{"formula": "IrSr3O6", "sg": "R-3", "case": "temp. 300 K", "xc": "r2SCAN meta-GGA", "phonon thermal conductivity [W m⁻¹ K⁻¹]": 5.7, "isotopically pure lattice thermal conductivity [W m⁻¹ K⁻¹]": 5.7, "κ_lat (grain size 100 nm) [W m⁻¹ K⁻¹]": 3.2, "lattice thermal diffusivity (D_lat) [mm²/s]": 2.7, "CV [MJ/(m³ K)]": 2.12, "heat-capacity-weighted anharmonic phonon linewidth as a percentage of frequency": 2.0}
{"formula": "SnGeS3", "sg": "P21/c", "xc": "r2SCAN+rVV10", "remark": "without LO-TO splitting", "maximum zone-center phonon frequency (no LO-TO splitting) [cm-1]": 423, "measured": "highest zone-centre phonon = 432 cm⁻¹ (single crystal, 4.2 K, unpolarised Raman scattering)"}
{"formula": "LiInSi2O6", "sg": "C2/c", "case": "at 600 K", "xc": "r2SCAN meta-GGA", "100 × F_cubic/F_harmonic at classical thermal displacements": 19, "100 × τ_4ph⁻¹/τ_total⁻¹ for heat-carrying modes": 16, "percentage contribution of tunneling to thermal conductivity": 18}
{"formula": "PtBa6S5", "sg": "C2/m", "xc": "r2SCAN+rVV10", "remark": "without LO-TO splitting", "maximum zone-center phonon frequency (no LO-TO splitting) [cm-1]": 218}
{"formula": "HgMg2Se3", "sg": "Cc", "xc": "r2SCAN+rVV10 and r2SCAN", "stiffness matrix element C11 [GPa]": 76.3, "stiffness matrix element C12 [GPa]": 40.5, "stiffness matrix element C13 [GPa]": 36.2, "stiffness matrix element C22 [GPa]": 76.8, "stiffness matrix element C23 [GPa]": 36.1, "stiffness matrix element C33 [GPa]": 82.7}
{"formula": "Sn2Nb", "sg": "Fddd", "xc": "r2SCAN meta-GGA", "a-axis plasma energy [eV]": 3.2, "b-axis plasma energy [eV]": 3.6, "ħω_p,c [eV]": 2.9}
{"formula": "cubic antiperovskite Ca3PN", "case": "n-type conduction", "xc": "r2SCAN + spin-orbit coupling", "S at carrier concentration 1e+18 cm⁻³ and T = 900 K [μV/K]": -586, "S at carrier concentration 1e+19 cm⁻³ and T = 900 K [μV/K]": -395, "S at carrier concentration 1e+20 cm⁻³ and T = 900 K [μV/K]": -207, "S at carrier concentration 1e+21 cm⁻³ and T = 900 K [μV/K]": -72}
{"formula": "cadmium chloride (CdCl2)", "sg": "R-3m", "xc": "r2SCAN and r2SCAN+rVV10", "highest infrared-active longitudinal optical mode frequency [cm-1]": 239}
{"formula": "CsNdTe2", "sg": "R-3m", "xc": "HSE06 hybrid DFT", "Sa (undoped, 900 K) [μV/K]": -91, "intrinsic Scc(900 K) [μV/K]": -881}
{"formula": "Ti4GeC3", "sg": "P63/mmc", "xc": "r2SCAN meta-GGA", "a-axis plasma energy [eV]": 3.9, "ħω_p,c [eV]": 3.7}
{"formula": "Sn2SiF8", "sg": "C2/m", "case": "n-type conduction", "xc": "r2SCAN + spin-orbit coupling", "S at carrier concentration 1e+18 cm⁻³ and T = 600 K [μV/K]": -734, "S at carrier concentration 1e+19 cm⁻³ and T = 600 K [μV/K]": -536, "S at carrier concentration 1e+20 cm⁻³ and T = 600 K [μV/K]": -338, "S at carrier concentration 1e+21 cm⁻³ and T = 600 K [μV/K]": -138}
{"formula": "cation-ordered rocksalt lithium orthoniobate", "xc": "r2SCAN meta-GGA", "maximum TSM electromechanical coupling k² [%]": 0.0, "maximum clamped-film piezoelectric constant e31,f [C/m²]": 0.05, "max. energy harvesting FoM [GPa]": 0}
{"formula": "ScBiBa2O6", "sg": "Fm-3m", "xc": "r2SCAN meta-GGA", "highest infrared-active longitudinal optical mode frequency [cm-1]": 672}
{"formula": "Ba2BO3I", "sg": "P-3m1", "xc": "r2SCAN meta-GGA", "r²SCAN-calculated energy gap at 300 K [eV]": 3.76}
{"formula": "InGa3N4", "sg": "Cm", "xc": "r2SCAN meta-GGA", "remark": "signs depend on the cell's orientation", "lattice contribution to the linear electro-optic coefficient r23 [pm/V]": -0.18, "lattice contribution to the linear electro-optic coefficient r51 [pm/V]": 0.76, "lattice contribution to the linear electro-optic coefficient r13 [pm/V]": 0.76, "lattice contribution to the linear electro-optic coefficient r21 [pm/V]": -0.80, "lattice contribution to the linear electro-optic coefficient r42 [pm/V]": -0.02, "lattice contribution to the linear electro-optic coefficient r33 [pm/V]": -0.62}
{"formula": "zircon-type hafnium silicate", "xc": "r2SCAN meta-GGA", "average phonon frequency of the Hf atoms [cm-1]": 169, "average phonon frequency of the Si atoms [cm-1]": 605, "average phonon frequency of the O atoms [cm-1]": 517}